First-principles data

- CIN in R3m, at 3 GPa: PET-MAD-S 1.6+D3(BJ) (machine-learned potential) (remark: without LO-TO splitting) highest-frequency Γ mode without LO–TO splitting 2160 cm-1; vs expt.: CIN (R3m) at ambient pressure: highest zone-centre phonon 2172 cm⁻¹ (78 K, Raman)
- BeCdSeTe in Cc, No. 9: GGA-PBEsol highest Gamma-point phonon wavenumber of the calculated cell 487.5 cm-1, ΔH_mix relative to Be₂SeTe (I4̄2d) and Cd₂SeTe (I4̄2d) 18.67 meV per atom
- In₂SnS in I4̄2d, No. 122, +2.25% strain along the [110] axis, no transverse cell relaxation: r²SCAN (remark: without LO-TO splitting) highest-frequency Γ mode without LO–TO splitting 216 cm-1
- Mn₃Ge in Fm3̄m, No. 225: vdW-DF-cx density of electronic states g(E) within roughly 0.2 eV on either side of the Fermi level 0.998 states/eV per atom, mean carrier speed at the Fermi energy 1.889 10⁵ m/s, spin polarisation near the Fermi level 40.73 %, largest single-site spin moment (m_max) 2.793 μB; vs expt.: Mn3Ge (P63/mmc): ordered moment 2.2 μB (for Mn, give or take 0.1, at 10 K, by polarised neutron diffraction, on a single crystal)
- Sc₂S₃ (scandium(III) sulfide) in C2/m, No. 12, under uniaxial strain of -1.5% in the [010] direction: GGA-PBEsol (remark: doubtful) relative permittivity εr (electronic contribution, averaged over directions) 8.573, zero-frequency electronic refractive index (directional average) 2.928
- CsNaMg₂Sb₂ in P4mm, No. 99: r²SCAN harmonic average of the effective mass of holes over crystal directions 0.510 m_e
- zinc-blende gallium antimonide in F4̄3m, No. 216: r²SCAN a-axis length 6.132 Å, density 5.515 g cm⁻³, average distance from each atom to its closest neighbor 2.655 Å, closest interatomic contact involving gallium 2.655 Å; vs expt.: a = 6.095 Å (diamond-like), density 5.614 g/cm³ (zincblende)
- AlB₂N₃ in Cm, No. 8, under 5 GPa: r2SCAN+rVV10 mean atomic volume 8 Å³/atom
- CdTe in Pnma: HSE06 theoretical energy gap 1.2 eV; vs expt.: CdTe (zincblende, F-43m): band gap 1.56 eV (300 K)
- Sc₂RuCd₂ in I4/mmm, No. 139: r²SCAN lowest q = 0 optical phonon frequency ν_opt (minus sign if imaginary) 86.10 cm-1
- InGa₄As₂P₃ in R3m, No. 160: r²SCAN harmonic average of the effective mass of holes over crystal directions 0.191 m_e
- PdAlTe₄ in C2/m, No. 12, -1.6% biaxial strain parallel to (001): r²SCAN mean atomic volume 26 Å³/atom
- BiSbOS2 in P4/nmm, +3% biaxial strain in the (001) plane, other dimensions held: HSE06+D3(BJ) theoretical energy gap 0.7 eV
- Nb₆BiSb in Pm3̄, No. 200: r²SCAN density of electronic states g(E) within roughly 0.4 eV on either side of the Fermi level 0.611 states/eV per atom, Voigt–Reuss–Hill shear modulus 80.16 GPa, Young's modulus (Voigt–Reuss–Hill average) 208.6 GPa, highest Gamma-point phonon wavenumber of the calculated cell 236.1 cm-1, ΔH_mix relative to Nb₃Sb (Pm3̄n) and Nb₃Bi (Pm3̄n) 2.750 meV per atom, Poisson's ratio (Voigt–Reuss–Hill average) 0.301
- BaO₂ (barium peroxide) in Cmcm, No. 63: HSE06 (remark: doubtful: it relaxed to a cell whose proportions differ from the given one's by over 8%; without LO-TO splitting) highest-frequency Γ mode without LO–TO splitting 937 cm-1; vs expt.: BaO2 (I4/mmm): highest zone-centre phonon 843 cm⁻¹ (powder, Raman)
- YBS₃ in C2/m, No. 12, +0.75% biaxial strain parallel to (001): PET-OMAD-S (machine-learned potential) lowest q = 0 optical phonon frequency ν_opt (minus sign if imaginary) 106.0 cm-1